First-principles data

When fluorite-type cobalt disilicide is calculated with PET-OMat-S (machine-learned potential), the volume is 13 Å³/atom. Experimentally, CoSi2 (Fm-3m) has a volume of 12.87 Å³/atom (diffraction).
We ran GGA-PBEsol on the PtCu₄Ga (11-20) surface in P-3m1, No. 164 (4.1 Å thick layer) and found that its theoretical band gap is 0.0 eV.
We ran r2SCAN+rVV10 on the Cu₃ZnAl₂ (001) surface in Imma, No. 74 (6.3 Å thick layer) (remark: doubtful: it includes the strain energy of another functional's geometry) and found that its surface energy is 1.4 J/m2.
We ran MS-B86bl on neutral B in an interstitial position in Y₆PdIn₂ in P-62m, No. 189 (27-atom cell, μi = μi(pure element)) (remark: doubtful: it includes the strain energy of another functional's geometry) and found that its formation energy is 0.1 eV.
We ran GGA-PBEsol on the Sc₄NS (010) surface in C2/m, No. 12 (5.0 Å thick layer) and found that its density of states within about 0.2 eV of the Fermi level is 1.281 states/eV per atom.
When a Hf-on-La substitution (site 4 of 4) in La₄Au₃Ag in Pm, No. 6 (1/16 substitution) is calculated with GGA-PBEsol, the density of states within about 0.4 eV of the Fermi level is 0.890 states/eV per atom.
When a Mn-on-Fe substitution in Na₃FeF₆ (sodium hexafluoroferrate) in P2₁/c, No. 14 (1/4 substitution) is calculated with r2SCAN+rVV10, the net spin moment of the cell is 19 μB and the largest spin moment on one atom is 4.166 μB.
We ran r²SCAN on the (110) surface of TiAgCuAl in P4mm (6.0 Å film) and found that its mean distance to the nearest neighbour is 2.589 Å, its distance between the film's outermost nuclei is 4.154 Å and its shortest distance between two atoms is 2.446 Å.
When a Si-on-P substitution in CsTaP₂O₈ in C2/m, No. 12 (1/6 substitution) is calculated with GGA-PBEsol, the net spin moment of the cell is 1 μB and the largest spin moment on one atom is 0.422 μB.
We ran GGA-PBEsol on the BaMg₂As₂ (100) surface in I4/mmm, No. 139 (17.2 Å thick layer) and found that its electron affinity is 3.4 eV.
We ran r²SCAN on CoCuSn₄ in P4/mmm, No. 123 and found that its density of states within about 0.4 eV of the Fermi level is 0.420 states/eV per atom.
We ran PET-OMat-S (machine-learned potential) on Nb₄NiP in P4/mcc, No. 124 and found that its volume is 16 Å³/atom.
We ran DFT-LDA on Bi3InSe6 in P21/m and found that its theoretical smallest direct gap is 0.589 eV.
When a sheet of Mo2S3Se in Pmc21 (4 layers) is calculated with DFT-LDA (remark: doubtful), the electron affinity is 5.6 eV.
When Ca₂AgN in Cmcm, No. 63 is calculated with PET-MAD-S 1.6 (machine-learned potential), the shear modulus (Hill average) is 26.96 GPa, the Young's modulus (Hill average) is 69.18 GPa, the Poisson's ratio (Hill average) is 0.283, the longitudinal speed of sound in a polycrystal is 4.658 km/s, the transverse speed of sound in a polycrystal is 2.562 km/s and the elastic Debye temperature is 311.0 K.
We ran HSE on L10 manganese aluminum and found that its density of states within about 0.4 eV of the Fermi level is 0.381 states/eV per atom, its spin polarisation near the Fermi level is -47.47 % and its largest spin moment on one atom is 3.930 μB. Experiment gives MnAl (τ, P4/mmm) an ordered moment of 1.94 μB (for Mn).
When the Ni₃Ge₂ (0001) surface in R-3m, No. 166 (12.2 Å thick layer) is calculated with GGA-PBEsol, the surface energy is 1.5 J/m2.
We ran HSEsol on the (010) surface of Co2Hf3Ge4 in C2/m (6.0 Å film) and found that its density of states within about 0.2 eV of the Fermi level is 0.279 states/eV per atom, its spin polarisation near the Fermi level is 3.50 % and its largest spin moment on one atom is 1.741 μB.
We ran r²SCAN on the Pd₄AgSn (100) surface in C2/m, No. 12 (4.2 Å thick layer) (remark: doubtful) and found that its density of states within about 0.2 eV of the Fermi level is 0.655 states/eV per atom.
We ran HSE03 on a Mn-on-Nb substitution in Cr3Si-type Nb₃Rh (1/24 substitution) and found that its density of states within about 0.4 eV of the Fermi level is 0.616 states/eV per atom, its spin polarisation near the Fermi level is 4.51 % and its largest spin moment on one atom is 4.124 μB.
We ran HSE on Ti₂VSi₃ in Amm2, No. 38 (remark: doubtful: it includes the strain energy of another functional's geometry) and found that its formation energy is -0.5 eV/atom.
When the (100) surface of AgGaO2 in Pna21 (8.2 Å film) is calculated with HSE, the ionization potential is 6.2 eV.
When Ta₃NbC₂N₂ in P3m1, No. 156 is calculated with r²SCAN, the lattice constant a is 3.259 Å and the lattice constant c is 11.77 Å.
When the TaPt (110) surface in P4/nmm, No. 129 (9.4 Å thick layer) is calculated with r²SCAN, the work function is 4.7 eV.